Task: estimate the GGA-PBEsol result for ScGe2 (Cmcm) (-1% biaxial strain parallel to (001)).
Answer: electronic DOS in a window of about ±0.2 eV centered on the Fermi energy 0.370 states/eV per atom, strain energy 1.931 meV/atom and average in-plane stress (tensile positive) -1.794 GPa

Q: What does BEEF-vdW give for Pb2SnSe2Te (P3m1)?
A: The average volume per atom is 32.0 Å3/atom.

Task: estimate the HSE result for Na2AgAuSe2 (P-6m2).
Answer: average volume per atom 23.1 Å3/atom

Task: estimate the DFT-LDA result for orthorhombic RuB2.
Answer: average volume per atom 8.8 Å3/atom
Experimentally, it has a volume of 8.97 Å³/atom (diffraction).

Q: What does PET-OMat-S (machine-learned potential) give for Ti5Pt3 (P-4m2)?
A: The single-crystal elastic constant C44 is 68.55 GPa, the Poisson's ratio νH in the Hill approximation is 0.308, the polycrystalline longitudinal elastic wave velocity vl is 5.115 km/s, the aggregate shear-wave velocity VS is 2.692 km/s and the Debye temperature ΘD from the average sound velocity is 357.2 K.

Q: What does HSE give for ordered Mg0.5Cd0.5Te (P-4m2) (at 1 GPa)?
A: The computed VBM–CBM gap is 2.40 eV.

Task: estimate the MACE-MPA-0 (machine-learned potential) result for MoNi6Zn (P4/mmm).
Answer: frequency of the lowest Γ-point optical mode (negative values denote imaginary frequencies) 126.4 1/cm

Q: What does GGA-PBEsol give for ordered W0.375Mo0.625 (C2)?
A: The electronic DOS in a window of about ±0.2 eV centered on the Fermi energy is 0.562 states/eV per atom, the polycrystalline shear modulus in the Voigt-Reuss-Hill approximation is 141.5 GPa, the isotropic Young's modulus in the Voigt–Reuss–Hill (VRH) scheme is 366.2 GPa, the Poisson's ratio νH in the Hill approximation is 0.294, the polycrystalline longitudinal elastic wave velocity vl is 5.923 km/s and the aggregate shear-wave velocity VS is 3.196 km/s.

Task: estimate the r²SCAN+D3(BJ) result for AuNCO (P2_1/m).
Answer: Au-site bond length averaged over the 2 nearest neighbours 2.035 Å

Task: estimate the r²SCAN result for Ba2YAgO4 (P4/mmm).
Answer: average volume per atom 20.1 Å3/atom

Q: What does r²SCAN give for Zr2Cu2GeSiP2 (P-4m2)?
A: The electronic DOS in a window of about ±0.2 eV centered on the Fermi energy is 0.137 states/eV per atom.

Task: estimate the r²SCAN result for Hg8S6SeTe (R3m) (remark: without LO-TO splitting).
Answer: maximum zone-center phonon frequency (no LO-TO splitting) 277 1/cm

Task: estimate the HSE result for PdIn (Pm-3m) ([111] axis strained uniaxially by +2.25%) (remark: without LO-TO splitting).
Answer: maximum zone-center phonon frequency (no LO-TO splitting) 143 1/cm

Q: What does HSE give for CePdSb (P6_3/mmc)?
A: The magnetic moment per atom is 0.34 μ_B/atom.
When CePdSb (phase not stated) is measured, the saturation moment per atom is 0.4 μB.

Q: What does DFT-LDA give for CrNbC2 (Pmm2)?
A: The electronic DOS in a window of about ±0.2 eV centered on the Fermi energy is 0.767 states/eV per atom and the average band velocity magnitude at EF is 2.730 10⁵ m/s.

Task: estimate the r²SCAN+D4 result for Rb2Ra2O3 (C2/m).
Answer: average volume per atom 26.9 Å3/atom